Computed values

tetragonal Cu2AgPTe4 (No. 121) was studied in PBE0 (remark: doubtful), where its calculated band gap equals 1.4 eV.
monoclinic strontium magnesium nickel fluoride SrMg2NiF8 (No. 10) was studied in hybrid DFT (HSE06), where its calculated band gap equals 6.4 eV.
monoclinic Sr2TeSeV4O16 (No. 12) was studied in hybrid DFT (HSE06), where its calculated band gap equals 2.4 eV.
Within GW (G₀W₀@r2SCAN), monoclinic Al2In2BP5 (No. 8) (biaxial ε∥ = +2.4%, (010) plane) is found to have a calculated band gap of 1.5 eV.
Within hybrid DFT (HSE06), Pb2SeTe (Pmn21) is found to have a calculated band gap of 0.9 eV. Experimentally, PbSe0.5Te0.5 (alloy, Fm-3m) has a band gap of 0.3 eV (300 K, optical gap).
Within DFT (r2SCAN), hexagonal Mn-Zn-Sn compound Mn6ZnSn (No. 187) (remark: not the ground state) is found to have a calculated band gap of 0.0 eV.
Ni3Ti-type Pt3Ti ([0001]–[11-20] shear strain: +2.25%) was studied in vdW-DF2, where its calculated band gap equals 0.0 eV.
trigonal magnesium zinc telluride MgZn2Te3 (No. 164) was studied in HSEsol, where its calculated band gap equals 0.0 eV.
Within DFT (r2SCAN), monoclinic Ag5SbS4 (No. 12) is found to have a calculated band gap of 0.0 eV. In the lab, Ag5SbS4 (stephanite, Cmc21) shows a band gap of 1.62 eV (powder, diffuse reflectance spectroscopy).
CaHF (F-43m) was studied in mBJ, where its calculated band gap equals 7.1 eV.
tetragonal barium vanadium oxide BaV4O6 (No. 123) was studied in hybrid DFT (HSE06), where its calculated band gap equals 0.0 eV.
Within r2SCANh, rhombohedral SrGeH6 (No. 166) is found to have a calculated band gap of 1.6 eV.
L21 AlCo2Mn was studied in hybrid DFT (HSE06), where its calculated band gap equals 0.0 eV.
Within DFT (r2SCAN), tetragonal cesium tin bromide CsSn2Br5 (No. 140) is found to have a calculated band gap of 2.7 eV. Experiment gives it an optical gap of 3.3 eV (powder, diffuse reflectance).
NiPt3Te4 (Fmmm) was studied in AM05, where its calculated band gap equals 0.0 eV.
chalcopyrite copper thiogallate was studied in hybrid DFT (HSE06), where its calculated band gap equals 2.2 eV. Measurements on CuGaS2 (I-42d) find a band gap of 2.4 eV.